According to r²SCAN, Cu2SiSeS3 (space group P1, No. 1) has a V/N of 20 Å3/atom.
At the PBEsol level, the calcium magnesium tin germanide Ca4Mg4SnGe3 (space group I4mm, No. 107) shows a V/N of 24 Å3/atom.
According to PET-OMat-S (machine-learned potential), Heusler Co2MnGa (-2% biaxial strain in the (111) plane) has a V/N of 11 Å3/atom.
At the r2SCAN+SOC level, Cu3Sc3SiSe8 (space group P-4, No. 81) (-1.2% biaxial strain in the (001) plane) shows a V/N of 24 Å3/atom.
At the PET-OMAD-S (machine-learned potential) level, NaCu3S2 (space group P-3m1) shows a V/N of 20 Å3/atom.
According to PET-MAD-S 1.6+D3(BJ) (machine-learned potential), Ti4Pt4In2BiSb (space group I-4, No. 82) has a V/N of 20 Å3/atom.
According to r2SCAN+D3(BJ)-ATM+SOC, the hafnium tantalum boride HfTaB4 (space group Immm, No. 71) has a V/N of 9 Å3/atom.
At the MACE-MPA-0 (machine-learned potential) level, the strontium iridium palladium nitride Sr2IrPdN2 (space group Pmmm, No. 47) shows a V/N of 19 Å3/atom.
According to PBEsol, HfAu4 intermetallic (space group I4/m, No. 87) (+0.5% uniaxial strain along [001]) has a V/N of 17 Å3/atom.
At the PBEsol+U level, delafossite ScCuO2 (space group R-3m) shows a V/N of 13 Å3/atom. As measured, ScCuO2 (R-3m) has a volume of 12.75 Å³/atom (diffraction).
At the HSE06 level, Zr2TaIn intermetallic (space group P4/mmm, No. 123) shows a V/N of 21 Å3/atom.
According to PET-OMat-S (machine-learned potential), the cesium zinc titanium telluride Cs2ZnTiTe4 (space group I-42m, No. 121) has a V/N of 39 Å3/atom.
At the PET-MAD-S 1.6 (machine-learned potential) level, K4CdAs2 (space group R-3m) shows a V/N of 38 Å3/atom. Experiment gives it a volume of 38.42 Å³/atom (diffraction).
According to PET-OMat-S (machine-learned potential), the barium lanthanum sulfide Ba2LaS3 (space group P-3m1, No. 164) has a V/N of 30 Å3/atom.
According to LAK, SrAlLaIn intermetallic (space group P4mm, No. 99) has a V/N of 32 Å3/atom.
According to PBEsol, WNb (space group R3) has a V/N of 17 Å3/atom.